Calculated properties

## InCuRhZr in F-43m
GGA-PBEsol results
formation enthalpy: -0.47 eV atom⁻¹

## Ti2Sr2P2OF2 in I4/mmm
r²SCAN results
formation enthalpy: -2.65 eV atom⁻¹

## IrCoCu2Al6 in P-3m1, P-3m1 order with 33% unlike pairs
r2SCAN-L results
remark: doubtful: it includes the strain energy of another functional's geometry
formation enthalpy: -0.50 eV atom⁻¹

## AlRh2Pt3 in Cmmm
r²SCAN results
formation enthalpy: -0.41 eV atom⁻¹

## Ni2PdPt2Mn5 in P4/mmm
r²SCAN results
remark: doubtful: it includes the strain energy of another functional's geometry
formation enthalpy: -0.46 eV atom⁻¹

## WNbS3Se in P3m1
rVV10 results
formation enthalpy: -0.92 eV atom⁻¹

## GaAl2InAs2Sb2 in Cm
DFT-LDA results
remark: doubtful: it includes the strain energy of another functional's geometry
formation enthalpy: -0.21 eV atom⁻¹

## FeNiAl2 in P4/mmm
r²SCAN results
formation enthalpy: -0.46 eV atom⁻¹
measured: AlFe0.5Ni0.5 (alloy, Pm-3m): formation enthalpy -89 kJ/mol (high-temperature direct synthesis calorimetry)

## monoclinic Cu2GeS3 in Cc
AM05 results
remark: doubtful: it includes the strain energy of another functional's geometry
formation enthalpy: -0.29 eV atom⁻¹
measured: formation enthalpy -213.7 kJ/mol (298 K, EMF with Cu4RbCl3I2 solid electrolyte)

## Sn4SSe2Te in I-4m2
GGA-PBEsol results
formation enthalpy: -0.37 eV atom⁻¹

## SnMn in C2/m
MACE-MPA-0 (machine-learned potential) results
formation enthalpy: 0.00 eV atom⁻¹

## Zr6SiP2 in P-62m
GGA-PBEsol results
formation enthalpy: -1.03 eV atom⁻¹

## HfGeO4 in P-4m2
r²SCAN results
formation enthalpy: -2.61 eV atom⁻¹

## A15 SnV3 in Pm-3n
RPA@r2SCAN results
formation enthalpy: -0.18 eV atom⁻¹
measured: formation enthalpy -66.9 kJ/mol, or -0.173 eV/atom (cubic, 298 K)

## Pd3P2O8 in P-1
GGA-PBEsol results
formation enthalpy: -1.33 eV atom⁻¹

## ZrCrCu in P4/nmm
r²SCAN results
remark: not the ground state; doubtful
formation enthalpy: 0.27 eV atom⁻¹

## VMoS3Se in Pm
r²SCAN results
remark: doubtful: it includes the strain energy of another functional's geometry
formation enthalpy: -0.83 eV atom⁻¹

## BiLi2RbCs3As in P3m1
GGA-PBEsol results
formation enthalpy: -0.37 eV atom⁻¹

## Ni2Ir5Ge4 in P3m1
r²SCAN results
formation enthalpy: -0.12 eV atom⁻¹

## Fe4ULiP4 in Cmmm
optB88-vdW results
remark: doubtful: it includes the strain energy of another functional's geometry
formation enthalpy: -0.70 eV atom⁻¹

## RhAu3Cu4 in I4/mmm
HSE results
formation enthalpy: -0.05 eV atom⁻¹

## CuYBaS3 in Cmcm
GGA-PBEsol results
formation enthalpy: -1.79 eV atom⁻¹

## NiHfSi2 in Cmcm
r²SCAN results
formation enthalpy: -0.67 eV atom⁻¹

## MoTiW2Te8 in P3m1
r²SCAN results
remark: doubtful: it includes the strain energy of another functional's geometry
formation enthalpy: -0.28 eV atom⁻¹

## GaHf6N in R-3
MACE-MPA-0 (machine-learned potential) results
formation enthalpy: -0.54 eV atom⁻¹

## Ca7Sb3O2 in I4/mmm
r²SCAN results
formation enthalpy: -1.84 eV atom⁻¹

## Ni6Pd2Pt in C2/m
PET-OMat-S (machine-learned potential) results
formation enthalpy: 0.01 eV atom⁻¹

## InBa2O4 in I4/mmm
HSE results
formation enthalpy: -1.97 eV atom⁻¹

## cubic Laves phase Mn2U
GGA-PBEsol results
remark: doubtful
formation enthalpy: -0.04 eV atom⁻¹

## Mg2Cd2TeSe3 in Cm
r²SCAN results
formation enthalpy: -1.03 eV atom⁻¹

## AuLi8 in I4/mmm
r²SCAN results
formation enthalpy: -0.18 eV atom⁻¹

## Mg2Cd6Se5Te3 in P3m1
r²SCAN results
formation enthalpy: -0.82 eV atom⁻¹